Computed values

* AlIn6As7 in R3m, #160: DFT (LDA) (remark: doubtful: it includes the strain energy of another functional's geometry) energy of formation -0.23 eV/atom
* Be4S3O in Amm2, #38: HLE16 mean electron mass 0.63 m_e
* AuKO in I4/mmm, #139: HISS elastic Debye temperature 186.1 K
* Y3RhZn2 in P4/mmm: DFT-r2SCAN density of states within about 0.2 eV of the Fermi level 0.628 states/eV per atom, Drude plasma energy (mean over directions) 4.505 eV, Drude plasma energy (in the basal plane) 4.964 eV, Drude plasma energy (along c) 3.406 eV, resistivity times mean free path, ρλ (mean over directions) 12.93 10⁻¹⁶ Ω m², resistivity times mean free path, ρλ (in the basal plane) 10.93 10⁻¹⁶ Ω m²
* PdSe2 in Pa-3, #205, biaxially strained by +2.25% in the (001) plane: optB86b-vdW energy relative to the unstrained cell 5.875 meV/atom, mean in-plane stress, positive in tension 2.125 GPa
* GeTiO4 in Cc, #9, biaxially strained by +2% in the (100) plane: evGW0@PBEsol (remark: doubtful: the cells may differ in a second way, such as a distortion that only some of them made, so their differences needn't come from the stated change) calculated smallest direct gap 7.318 eV
* Al2ZnS4 in R-3m, #166: r2SCAN+D3(BJ) volume 19.9 Å³/atom; vs experimental value: Al2ZnS4 (Fd-3m): volume 17.88 Å³/atom (diffraction)
* Nb3MoCN2 in Immm: DFT-r2SCAN phonon-limited resistivity at 300 K 38.3 μΩ cm
* TaS2F in Imma, #74: DFT-PBEsol volume 22.9 Å³/atom
* BiInScO2 in I4mm, #107, +2.4% biaxial strain parallel to (001), zero out-of-plane strain: DFT-PBEsol density of states within about 0.2 eV of the Fermi level 0.238 states/eV per atom, energy relative to the unstrained cell 12.60 meV/atom, mean in-plane stress, positive in tension 4.425 GPa
* Al2LiS3I in Cm, #8: optB88-vdW calculated smallest direct gap 2.143 eV
* anatase HfO2, uniaxial strain ∥ [001]: +2%: BEEF-vdW volume 14.3 Å³/atom; vs experimental value: unstrained HfO2 (P21/c): volume 11.53 Å³/atom (diffraction)
* Al3GaN4 in C2/m, #12, biaxially strained by -1% in the (001) plane: DFT-r2SCAN energy relative to the unstrained cell 3.279 meV/atom, mean in-plane stress, positive in tension -6.023 GPa
* Mn3Fe in Pm-3m: DFT-r2SCAN density 8.884 g/cm³, mean distance to the nearest neighbour 2.443 Å, lattice constant a 3.455 Å, mean distance from the Fe site to its 12 nearest neighbours 2.443 Å
* L12 PdNi3: rVV10 net moment 0.60 μB/atom; vs experimental value: Ni0.75Pd0.25 (alloy, Fm-3m): saturation moment per atom 0.59 μB
* VO2 in Fm-3m, #225: LDA+U (remark: without LO-TO splitting) top optical phonon 550 cm-1; vs experimental value: VO2 (low-temperature phase, P21/c): highest zone-centre phonon 710 cm⁻¹ (infrared-active, E perpendicular to a_m, infrared spectroscopy)